First-principles data

Sm5Tl4 (P63/mcm) / DFT (r2SCAN) / rigidity modulus: 27 GPa / Young's modulus E: 69 GPa
NaTa4O8 (Cm) / DFT (r2SCAN) / rigidity modulus: 109 GPa / Young's modulus E: 272 GPa
CrB-type YCo / DFT (r2SCAN) / rigidity modulus: 31 GPa / Young's modulus E: 81 GPa
η-Mo₃Co₃C / DFT (r2SCAN) / rigidity modulus: 102 GPa / Young's modulus E: 269 GPa
Pt15CdSi8 (I-4m2) / DFT (r2SCAN) / rigidity modulus: 63 GPa / Young's modulus E: 172 GPa
Be₂PN₃ (No. 36) / DFT (r2SCAN) / rigidity modulus: 195 GPa / Young's modulus E: 456 GPa
Sc₇Sb₂Te₂ (No. 44) / r2SCAN+rVV10 / rigidity modulus: 36 GPa / Young's modulus E: 94 GPa
Dy2Ho2Ir3 (I213) / DFT (r2SCAN) / rigidity modulus: 29 GPa / Young's modulus E: 80 GPa
scandium disilicate (No. 11) / r2SCAN+rVV10 / rigidity modulus: 80 GPa / Young's modulus E: 199 GPa; vs lab value: Sc2Si2O7 (beta (type C), C2/m): Young's modulus 229 GPa (ceramic, 300 K, nanoindentation)
strontium orthotellurate (No. 148) / DFT (r2SCAN) / rigidity modulus: 37.4 GPa / Young's modulus E: 99.5 GPa
TiNb₂Mo (No. 216) / DFT (r2SCAN) / rigidity modulus: 28 GPa / Young's modulus E: 81 GPa
GdRhIn5 (P4/mmm) / DFT (r2SCAN) / rigidity modulus: 41 GPa / Young's modulus E: 105 GPa
PtIn (No. 194) / DFT (r2SCAN) / rigidity modulus: 33 GPa / Young's modulus E: 92 GPa
TiMo₄ (No. 166) / DFT (r2SCAN) / rigidity modulus: 100 GPa / Young's modulus E: 262 GPa
ordered InAs₀.₉₃₇₅P₀.₀₆₂₅ (No. 217) / r2SCAN+rVV10 / rigidity modulus: 29 GPa / Young's modulus E: 75 GPa
PmMg₂Ir (No. 63) / DFT (r2SCAN) / rigidity modulus: 33 GPa / Young's modulus E: 87 GPa
Pd₅Se₄ (No. 14) / r2SCAN+rVV10 / rigidity modulus: 30 GPa / Young's modulus E: 83 GPa
TmCu₄Al₇O₁₆ (No. 10) / r2SCAN+U / rigidity modulus: 78 GPa / Young's modulus E: 206 GPa
La₁₀MgTi₇O₃₀ (No. 143) / DFT (r2SCAN) / rigidity modulus: 80 GPa / Young's modulus E: 205 GPa
alpha-copper pyroarsenate / DFT (r2SCAN) / rigidity modulus: 38 GPa / Young's modulus E: 97 GPa
strontium orthoplumbate (No. 55) / DFT (r2SCAN) / rigidity modulus: 50 GPa / Young's modulus E: 128 GPa
Nb₄WSe₁₀ (No. 63) / r2SCAN+rVV10 / rigidity modulus: 28 GPa / Young's modulus E: 69 GPa
Sr₂Rh₂Cu (No. 71) / DFT (r2SCAN) / rigidity modulus: 30 GPa / Young's modulus E: 78 GPa
Sc5S7 (C2/m) / r2SCAN+rVV10 / rigidity modulus: 49 GPa / Young's modulus E: 126 GPa